C12H14N4O5 (P-1): calculated and measured properties

Volume. Calculations give 9.1 Å³/atom with r2SCAN+rVV10. Measurements give 9.66 Å³/atom (150 K, diffraction).